[PBEsol] Al4 Cu1 Ru1 [I422, #97], Cd_{Al} defect, 25% Cd (remark: doubtful: the cells may differ in a second way, such as a distortion that only some of them made, so their differences needn't come from the stated change): electronic density of states near the Fermi level (within about 0.4 eV) = 0.430 states/eV per atom
[HSE06@PBE] Al1 Hg1 In1 O4 [Cm, #8]: calculated energy gap = 1.43 eV
[MACE-MPA-0 (machine-learned potential)] ordered Hf0.5Ti0.5Si2 [P21/m, #11], Hf_{Ti}^{×} defect, 24-atom cell, from the pure elements: ΔE_f = -0.02 eV
[LDA] ordered Cd0.5Zn0.5Se0.5Te0.5(11-20) surface [R3m, #160], 8.4 Å film: avg. NN distance r_NN = 2.494 angstrom, film thickness t from the outermost nuclear positions = 7.381 angstrom, shortest interatomic distance d_min = 2.392 angstrom
[PBE] Cr1 H1 Ti1(110) surface [Amm2, #38], 5.0 Å film (remark: doubtful): electron work function = 3.56 eV
[LDA] rock-salt ZrC [Fm-3m, #225], P_{C} defect, 1 in 16 (remark: doubtful: it includes the strain energy of another functional's geometry): substitutional energy = -0.09 eV
[PBE] Ir1 Pd1 Si2 [Pmn21, #31]: electronic density of states near the Fermi level (within about 0.4 eV) = 0.188 states/eV per atom
[PBE+D3(BJ)] Cl2 O1 Ru1 [Immm, #71] (remark: doubtful): electronic density of states near the Fermi level (within about 0.2 eV) = 0.253 states/eV per atom
[r2SCAN] Se1 Te1 W1, Cl_{Se} defect in a sheet, 1 in 12 (remark: doubtful): electron work function = 3.97 eV
[LDA] cristobalite-type BPO4, V_{P}^{×} defect, 30-atom cell: calculated largest gap near E_F = 4.637 eV, calculated energy separation between the highest filled and lowest empty states = 0.000 eV
[PBEsol] wurtzite GaP, Zn_{Ga} defect, 5.56% Zn: calculated largest gap near E_F = 1.312 eV, calculated energy separation between the highest filled and lowest empty states = 0.000 eV [measured: GaP (wurtzite, P63mc): band gap = 2.13 eV (nanostructure, 4 K)]
[r2SCAN] ordered PtAl0.25Ga1.75 [P-43m, #215], Cd_{Ga} defect (site 2 of 3), 1 in 28 (remark: doubtful): electronic density of states near the Fermi level (within about 0.4 eV) = 0.328 states/eV per atom
[MACE-MPA-0 (machine-learned potential)] FeSi-type CoSi(001) surface, 4.4 Å film: surface energy σ = 1.86 J m-2
[LDA] cassiterite (SnO2), N_{O} defect, under +3% of biaxial strain in the (001) plane, 25% N: unit-cell parameter a = 4.872 angstrom, unit-cell parameter c = 3.191 angstrom, ⟨d⟩ from the doped site to its 3 NNs = 2.106 angstrom, atomic volume change ΔΩ/Ω_0 = 1.933 %
[PBEsol] ordered GeS0.25Se0.75, P_{S} defect in a sheet, 1 in 4 (remark: doubtful: the moment doesn't fit the electron count, so bands are partly filled on this k-mesh): calculated largest gap near E_F = 0.661 eV, calculated energy separation between the highest filled and lowest empty states = 0.000 eV
[MACE-MPA-0 (machine-learned potential)] cubic perovskite CsCaF3 [Pm-3m], neutral Ca-on-Cs antisite, 35-atom cell, from the pure elements: ΔE_f = -0.77 eV
[PET-OMat-S+D3(BJ) (machine-learned potential)] GaIn3Sb2As2 [Pmm2]: mixing energy relative to GaIn3As4 and GaIn3Sb4 in the Pmm2 structure = 16.26 meV/atom
[PBEsol+D3] C1 Cu1 N1 Se1 [R3m, #160]: calculated largest gap near E_F = 1.812 eV, calculated energy separation between the highest filled and lowest empty states = 1.812 eV
[r2SCAN] C1 N3 Nb2 W2 [Pm, #6], V_{N}^{×} defect (site 1 of 3), 24-atom cell: electronic density of states near the Fermi level (within about 0.4 eV) = 0.287 states/eV per atom
[SCAN] scheelite LuVO4(001) surface, 11.0 Å film: calculated energy gap = 2.85 eV [measured: bulk LuVO4 (I41/amd): band gap = 3.8 eV (single crystal)]
[RPBE] N6 Nb2 Ta3 V1 [P3, #143]: volume per atom = 11.5 Å³/atom
[PBEsol] Al1 In1 N6 Sc4(010) surface [C2/m, #12], 9.4 Å film: electron affinity χ = 2.63 eV
[SevenNet-0 (machine-learned potential)] Pb3 S4 Sn1 [Cmmm, #65]: formation enthalpy = -0.50 eV atom⁻¹
[WC] In2 O6 W1(001) surface [P42/mnm, #136], 4.8 Å film: VBM depth below vacuum = 5.04 eV